DFT results

HSE06 hybrid DFT gives monoclinic Co4LaSr3O12 [Pm] a calculated minimum direct energy gap of 2.15 eV.

HSE06 hybrid DFT gives monoclinic UCs2Cl2F4 [C2/m] a calculated minimum direct energy gap of 3.76 eV.

HSE06 hybrid DFT predicts that tetragonal GaCuBr4 [P-42c] has a calculated minimum direct energy gap of 3.31 eV and a calculated E_g (with SOC) of 3.30 eV.

HSE06 hybrid DFT predicts that orthorhombic ordered Hg0.75Cd0.25Te [Pmn21] has a calculated minimum direct energy gap of 0.38 eV, a calculated E_g (with SOC) of 0.08 eV and a calculated smallest direct gap including spin–orbit coupling (SOC) of 0.08 eV.

HSE06 hybrid DFT gives U2N3 [Ia-3] a calculated minimum direct energy gap of 0.45 eV.

HSE06 hybrid DFT gives monoclinic Np3HgK2O12 [C2/m] a calculated minimum direct energy gap of 2.70 eV.

HSE06 hybrid DFT gives tetragonal SnSr2O4 [P42/ncm] a calculated minimum direct energy gap of 4.57 eV, a calculated E_g (with SOC) of 4.57 eV and a calculated smallest direct gap including spin–orbit coupling (SOC) of 4.57 eV. When SnSr2O4 (Cmce) is measured, the optical gap is 4.6 eV (roughly, at an unstated temperature, by optical absorption).

r2SCAN+rVV10 predicts that C4H4N2O10V4Zn [Cmcm] has a calculated minimum direct energy gap of 0.90 eV.

r2SCAN+rVV10 predicts that SiTe [Cmc21] has a calculated minimum direct energy gap of 0.73 eV and a calculated E_g (with SOC) of 0.60 eV. Experiment gives SiTe (amorphous) an optical gap of 1.24 eV (mobility edge to mobility edge transition, pump-probe reflectivity).

HSE06 hybrid DFT gives rhombohedral ZnCaPI [R-3m] a calculated minimum direct energy gap of 1.95 eV, a calculated E_g (with SOC) of 1.86 eV and a calculated smallest direct gap including spin–orbit coupling (SOC) of 1.86 eV.

r2SCAN meta-GGA predicts that monoclinic BeK2Si4O10 [P21/c] has a calculated minimum direct energy gap of 5.48 eV.

HSE06 hybrid DFT gives monoclinic AlNa3S3 [P21/c] a calculated minimum direct energy gap of 4.36 eV and a calculated E_g (with SOC) of 4.23 eV.

r2SCAN+rVV10 gives triclinic C14H11CrNO2 [P-1] a calculated minimum direct energy gap of 2.02 eV.

HSE06 hybrid DFT gives C15H13Cl2NOS [P-1] a calculated minimum direct energy gap of 2.42 eV and a calculated E_g (with SOC) of 2.35 eV.

HSE06 hybrid DFT gives trigonal LaCaTlCl6 [P-31c] a calculated minimum direct energy gap of 5.46 eV, a calculated E_g (with SOC) of 5.08 eV and a calculated smallest direct gap including spin–orbit coupling (SOC) of 5.08 eV.

r2SCAN meta-GGA predicts that monoclinic CsAcTe2O6 [C2/c] has a calculated minimum direct energy gap of 3.84 eV and a calculated E_g (with SOC) of 3.76 eV.

HSE06 hybrid DFT predicts that monoclinic Rb2SbB3O8 [P21/c] has a calculated minimum direct energy gap of 5.75 eV, a calculated E_g (with SOC) of 5.68 eV and a calculated smallest direct gap including spin–orbit coupling (SOC) of 5.76 eV.

HSE06 hybrid DFT predicts that trigonal InCu2DyO4 [P-3m1] (remark: 4f levels left out) has a calculated minimum direct energy gap of 2.75 eV.

HSE06 hybrid DFT gives rhombohedral BiBa3KO6 [R-3c] a calculated minimum direct energy gap of 3.36 eV, a calculated E_g (with SOC) of 3.29 eV and a calculated smallest direct gap including spin–orbit coupling (SOC) of 3.38 eV.

HSE06 hybrid DFT gives orthorhombic PbSe [Cmcm] a calculated minimum direct energy gap of 1.33 eV, a calculated E_g (with SOC) of 0.88 eV and a calculated smallest direct gap including spin–orbit coupling (SOC) of 0.89 eV. In the lab, PbSe (phase not stated) shows a band gap of 0.27 eV (bulk). In the lab, PbSe (rocksalt, Fm-3m) shows a smallest direct gap of 0.29 eV (300 K).

HSE06 hybrid DFT predicts that La3BiS6 [Cmc21] has a calculated minimum direct energy gap of 2.41 eV, a calculated E_g (with SOC) of 1.99 eV and a calculated smallest direct gap including spin–orbit coupling (SOC) of 2.15 eV.

HSE06 hybrid DFT predicts that rhombohedral HgRaO2 [R-3m] has a calculated minimum direct energy gap of 3.91 eV, a calculated E_g (with SOC) of 3.51 eV and a calculated smallest direct gap including spin–orbit coupling (SOC) of 3.70 eV.

HSE06 hybrid DFT predicts that K3Sb(NO3)3F3 [Cmc21] has a calculated minimum direct energy gap of 5.29 eV, a calculated E_g (with SOC) of 5.29 eV and a calculated smallest direct gap including spin–orbit coupling (SOC) of 5.29 eV.

r2SCAN+U predicts that V5W(PO4)6 [P1] has a calculated minimum direct energy gap of 0.87 eV and a calculated E_g (with SOC) of 0.70 eV.